We ran HISS on YAg2In (Fm-3m) and found that its volume per atom is 21.2 Å3/atom. Measurements on YAg2In (Fm-3m) find a volume of 20.66 Å³/atom (diffraction).
We ran AM05 on NaAlS2 (R3m) and found that its volume per atom is 18.2 Å3/atom.
We ran DFT-r2SCAN on CsNa2BiBr6 (R3) and found that its volume per atom is 35.5 Å3/atom.
When Ca2SeTe (R3m) is calculated with PET-MAD-S 1.6+D3(BJ) (machine-learned potential), the volume per atom is 38.9 Å3/atom.
We ran rVV10 on PoCl (C2/m) (under biaxial strain of +2.25% in the (001) plane) and found that its volume per atom is 31.8 Å3/atom.
When CuTaTi (P4/nmm) (6 GPa) is calculated with vdW-DF-cx, the volume per atom is 14.7 Å3/atom.
When Al<sub>4</sub>Ti<sub>2</sub>Sc (I4/mmm) is calculated with r²SCAN+rVV10, the volume per atom is 17.4 Å3/atom.
We ran MACE-MPA-0 (machine-learned potential) on Sr<sub>2</sub>Sb<sub>2</sub>O<sub>2</sub>S<sub>3</sub> (C2/m) (under biaxial strain of +2.4% in the (001) plane) and found that its volume per atom is 23.3 Å3/atom.
When Zn<sub>2</sub>ScMg (Fm-3m) is calculated with SevenNet-l3i5 (machine-learned potential), the volume per atom is 17.9 Å3/atom.
When ZrSrN<sub>2</sub> (R-3m) is calculated with DFT-r2SCAN, the volume per atom is 14.6 Å3/atom.
When GeCu3 (P63/mmc) is calculated with DFT-PBEsol, the volume per atom is 12.2 Å3/atom.
When Bi<sub>4</sub>Sn<sub>2</sub>ZnCd (I-4) (4.5 GPa) is calculated with DFT-PBEsol, the volume per atom is 32.6 Å3/atom.
When Ti<sub>2</sub>Zr<sub>2</sub>GeSi (P4mm) (under biaxial strain of +1% in the (001) plane) is calculated with AM05, the volume per atom is 17.7 Å3/atom.
We ran PET-OMat-S+D3(BJ) (machine-learned potential) on Ga<sub>4</sub>ScN<sub>5</sub> (I-4m2) and found that its volume per atom is 12.1 Å3/atom.
We ran DFT-HSE06 on BiSc<sub>2</sub>S<sub>4</sub> (C2/m) and found that its volume per atom is 24.2 Å3/atom.
When Pb<sub>4</sub>SiGe<sub>3</sub> (P3m1) is calculated with DFT-r2SCAN, the volume per atom is 31.3 Å3/atom.
We ran PET-OMat-S (machine-learned potential) on rhombohedral double perovskite TaBiBa<sub>2</sub>O<sub>6</sub> (under biaxial strain of +1% in the (10-10) plane) and found that its volume per atom is 16.3 Å3/atom.
When potassium bisulfide (I4mm) is calculated with DFT-PBEsol, the volume per atom is 24.7 Å3/atom.
We ran SevenNet-l3i5 (machine-learned potential) on γ-CuTi and found that its volume per atom is 14.4 Å3/atom. In the lab, it shows a volume of 14.22 Å³/atom (diffraction).
When anatase TiO2 (I41/amd) (+1.6% uniaxial strain along [001]) is calculated with Buckingham (force field), the volume per atom is 11.4 Å3/atom. Experimentally, unstrained TiO2 (I41/amd) has a volume of 11.35 Å³/atom (298 K, diffraction).
When Al<sub>3</sub>Ga<sub>5</sub>P<sub>8</sub> (R3m) is calculated with DFT-PBEsol, the volume per atom is 20.2 Å3/atom.
When Li<sub>2</sub>AuZr (Pmm2) is calculated with PET-MAD-S 1.6 (machine-learned potential) (remark: doubtful: it relaxed to a cell whose proportions differ from the given one's by over 8%), the volume per atom is 18.3 Å3/atom.
When Cu5Ga (Cmmm) (+1% biaxial strain in the (001) plane) is calculated with DFT-r2SCAN, the volume per atom is 12.0 Å3/atom.
When HgSn<sub>2</sub>Pb<sub>2</sub>S<sub>5</sub> (Cm) (under biaxial strain of -0.75% in the (010) plane) is calculated with DFT-PBEsol, the volume per atom is 24.3 Å3/atom.